Simulation summary

Calculations on hafnon (HfSiO<sub>4</sub>) with HSE06 hybrid DFT yield a V/N of 10.8 Å³ per atom. Experimentally, it has a volume of 10.73 Å³/atom (diffraction). With r²SCAN+rVV10, we obtain for TiTaS<sub>4</sub> (P2/m) a V/N of 19.4 Å³ per atom. With r²SCAN+U, we obtain for CrO<sub>2</sub> (I-42d) a V/N of 16.8 Å³ per atom. As measured, CrO2 (P42/mnm) has a volume of 9.50 Å³/atom (diffraction). With r2SCAN meta-GGA, we obtain for Li<sub>7</sub>Si<sub>2</sub>O<sub>6</sub>(AsO<sub>4</sub>) (Pmn2<sub>1</sub>) a V/N of 10.1 Å³ per atom.